DFT results

Crystal, Space group, Case, expt., Method, Remark, Theoretical electronic band gap [eV]
KPtIn, "F-43m, cubic", -, -, r2SCAN meta-GGA, -, 0.0
CsRbGe2Br6, "Pm, monoclinic", -, -, PBE0@PBE, -, 4.8
WMoO6, "Pmm2, orthorhombic", -, -, HSE06@PBE, -, 1.8
rock-salt CsI, -, -, "CsI (Pm-3m): band gap = 6.1 eV (300 K, Tl-activated scintillator)", GW (G0W0@PBE), -, 6.0
SrZn2P2, "P-3m1, trigonal", shear strain of +3% between the [11-20] and [0001] directions, "unstrained SrZn2P2 (P-3m1): band gap = 1.7 eV (powder, diffuse reflectance)", HSE06@PBE, -, 1.5
ZrTiO4, Pnc2, -, "ZrTiO4 (alloy, Pbcn): band gap = 3.65 eV (diffuse reflectance at room temperature)", DFT-LDA, -, 3.1
MnFe2Pt3Ni6, "Pmm2, orthorhombic", shear strain of +4.5% between the [001] and [100] directions, -, GGA-PBEsol, -, 0.0
Pb2HfTiO6, "P4mm, tetragonal", under 15 GPa pressure, -, revTPSS, -, 1.7
InF3, "Pm-3m, cubic", -1% equibiaxial strain in (110), unstrained InF3 (R-3c): band gap = 8.2 eV, DFT-LDA, -, 3.7
GdB6, Pm-3m, -, -, DFT-LDA, -, 0.0
Ge7C, "P3m1, trigonal", -1.6% equibiaxial strain in (0001), -, revTPSS, -, 0.0
SnSiGe2, "Pm, monoclinic", -, -, DFT-LDA, -, 0.0
MgGeHf2O6, "R3, rhombohedral", -, -, HSE06 hybrid DFT, -, 4.1
Mg2AlGa3O8, "R-3m, rhombohedral", -, -, DFT-LDA, -, 3.5
TiPb2S6, "P-3m1, trigonal", -, -, PBE+D3(BJ), doubtful: the gap is so narrow that the bands may be crossed or inverted, 0.0
double perovskite Ba2YNbO6, -, "+2% equibiaxial strain in (111), other strain components zero", "unstrained Ba2YNbO6 (Fm-3m): band gap = 3.8 eV (powder, diffuse reflectance)", HSE06@PBE, -, 4.7
inverse spinel Fe3O4, -, uniaxially strained by -2% along [001], -, DFT-LDA, -, 0.0
MgMn2Te3, "P-3m1, trigonal", -, -, HSEsol, -, 1.6
WSe2, "P63/mmc, hexagonal", lattice parameters set to WS2 values, unstrained WSe2 (P63/mmc): band gap = 1.22 eV (indirect), HSE06@PBE, -, 1.1
BiSbTe3, "R3m, rhombohedral", -, -, PBE+D3(BJ), doubtful: the gap is so narrow that the bands may be crossed or inverted, 0.1
ScHO2, "R-3m, rhombohedral", -, -, r2SCAN meta-GGA, -, 4.6
Ba2Zn3O5, "Immm, orthorhombic", under 4 GPa pressure, -, GGA-PBEsol, -, 0.9
Mo2CB, "R-3m, rhombohedral", -, "Mo2CB (Cmcm): band gap = 0 eV (a metal, no gap)", GGA-PBE, -, 0.0
pyrochlore Pb2Nb2O7, -, -1.6% equibiaxial strain in (001), -, DFT-LDA, -, 1.0